Calculated properties

At the LDA level, intermetallic TiRh2Al3 (space group #6) shows a volume of 14.1 Å³/atom. According to HSE06, MgRuGa (space group Pmmm) has a volume of 17.9 Å³/atom. Measurements on unstrained CdSe (P63mc) find a volume of 28.05 Å³/atom (diffraction). At the PET-OMat-S (machine-learned potential) level, sphalerite-type cadmium selenide (-1.6% uniaxial strain along [111]) shows a volume of 29.7 Å³/atom. At the PBEsol level, Hg3MgSSe3 (space group #6) shows a volume of 27.2 Å³/atom. Measurements on unstrained ZnO (P63mc) find a volume of 11.90 Å³/atom (298 K, diffraction). At the Tersoff (force field) level, zinc(II) oxide (ZnO) (-2% biaxial strain in the (10-10) plane) shows a volume of 11.6 Å³/atom. According to PBEsol, Ni2Cu3 (space group R-3m) has a volume of 10.9 Å³/atom. At the r2SCAN level, LiAgSO4 (space group #82) shows a volume of 13.9 Å³/atom. In the lab, Ag2ZnSiO4 (Pc) shows a volume of 12.98 Å³/atom (diffraction). According to BLYP, Ag2ZnSiO4 (space group I-42m) has a volume of 13.8 Å³/atom. According to r2SCAN, intermetallic Mg3Mn2FePt6 (space group #65) (remark: not the ground state) has a volume of 15.1 Å³/atom. At the PBEsol level, zinc-blende GaSb (space group F-43m) shows a volume of 28.6 Å³/atom. Experimentally, unstrained Ni2In3 (P-3m1) has a volume of 17.65 Å³/atom (diffraction). At the LDA level, intermetallic Ni2In3 (space group #164) (-1.6% uniaxial strain along [11-20]) shows a volume of 16.8 Å³/atom. At the r2SCAN level, Al6AsN5 (space group #157) shows a volume of 11.9 Å³/atom. At the PBEsol level, Hf3Rh2Cu (space group P4/mmm) shows a volume of 16.7 Å³/atom. At the LDA level, the cesium silver telluride Cs3AgTe (space group #176) (-0.5% uniaxial strain along [0001]) shows a volume of 43.4 Å³/atom. According to rMS-RPBEl, intermetallic TiVGaAl (space group #47) has a volume of 15.0 Å³/atom. At the PBEsol level, the tantalum titanium tungsten carbide Ta2TiWC3 (space group #160) shows a volume of 11.5 Å³/atom.